DFT results

B19 MoIr / PBEsol / EPC constant λ 0.466 / electron MFP at 300 K 7.805 nm
C16 Zr<sub>2</sub>Ni, +2.25% uniaxial strain along [110], other dimensions held / r²SCAN / calculated band-gap energy 0.00 eV; vs experiment: unstrained Zr2Ni (I4/mcm): band gap 0 eV (a metal, no gap)
rhombohedral Al<sub>2</sub>PAs in R3m / LDA / mean atomic volume 21.2 Å³ per atom
HfNb3C2N2 in Pmmm / r²SCAN / electronic DOS in a window of about ±0.2 eV centered on the Fermi energy 0.380 states/eV per atom
cubic MgPtSn in F-43m / r²SCAN / calculated band-gap energy 0.00 eV
rhombohedral CsKPtH<sub>2</sub> in R3m / WC / electron effective mass m* 0.71 m0
SrNiF6 in R-3m, -1.5% biaxial strain in the (11-20) plane / PBEsol / ε<sub>s</sub> 11.5
orthorhombic Mo<sub>2</sub>CoP in Amm2 / vdW-DF-cx / formation energy -0.32 eV atom⁻¹
cubic BaCa<sub>3</sub>Se<sub>4</sub> in Pm-3m / TPSSh (remark: doubtful: it includes the strain energy of another functional's geometry) / mixing enthalpy with respect to Fm-3m BaSe and Fm-3m CaSe 94.00 meV atom⁻¹
Li3Cl2At in Imm2, -1.2% biaxial strain in the (001) plane / r²SCAN / energy relative to the unstrained structure 0.358 meV atom⁻¹ / ⟨σ<sub>∥</sub>⟩ (tension positive) -0.202 GPa
Ga4BP4Sb in R3m / OFR2 / electronic DOS in a window of about ±0.2 eV centered on the Fermi energy 0.098 states/eV per atom
tetragonal LaY<sub>4</sub>LiS<sub>8</sub> in I-4 / PBEsol / formation energy -2.10 eV atom⁻¹
rhombohedral Pt<sub>3</sub>Au<sub>5</sub> in R-3m / PET-OMAD-S (machine-learned potential) / mean atomic volume 16.1 Å³ per atom
L12 Pd3Sn in Pm-3m / PBEsol / mean atomic volume 15.7 Å³ per atom; vs experiment: volume 15.61 Å³/atom (diffraction)
tetragonal B<sub>7</sub>NP<sub>6</sub> in I-4m2 / PET-OMAD-S (machine-learned potential) / G<sub>H</sub> 119.2 GPa / isotropic Young's modulus in the Voigt–Reuss–Hill (VRH) scheme 292.0 GPa / elastic stiffness coefficient c<sub>11</sub> 378.4 GPa / elastic stiffness coefficient c<sub>12</sub> 44.47 GPa / elastic stiffness coefficient c<sub>13</sub> 97.86 GPa / elastic stiffness coefficient c<sub>33</sub> 352.3 GPa
tetragonal Ag<sub>3</sub>TiAl<sub>4</sub> in P4/mmm, on the lattice of Ag3CoAl4 / LDA / calculated band-gap energy 0.00 eV
Ti3Pd3GeSi2 in P-62m / OFR2 / electronic DOS in a window of about ±0.2 eV centered on the Fermi energy 0.530 states/eV per atom
In2GaAl2Sb5 in Imm2 / r²SCAN / orientationally averaged effective hole mass (harmonic average) 0.114 m0
trigonal In<sub>2</sub>Ga<sub>2</sub>As<sub>3</sub>Sb in P3m1, -1% biaxial strain in the (0001) plane / PET-OMat-S (machine-learned potential) (remark: without LO-TO splitting) / highest phonon wavenumber at q = 0 (without LO–TO splitting) 235 cm⁻¹
trigonal In<sub>5</sub>AlP<sub>4</sub>As<sub>2</sub> in P3m1 / r2SCAN50 / mean atomic volume 24.9 Å³ per atom
In3Sn in Pm-3m / BEEF-vdW / formation energy 0.01 eV atom⁻¹
orthorhombic PtNiSi<sub>2</sub> in Pmn2<sub>1</sub> / PBEsol / electronic DOS in a window of about ±0.2 eV centered on the Fermi energy 0.275 states/eV per atom
tetragonal CuAgZnGeS<sub>4</sub> in I-4 / PBEsol / electron effective mass m* 0.09 m0
LiAgMgSiSe3Te in P1 / r²SCAN / orientationally averaged effective hole mass (harmonic average) 0.945 m0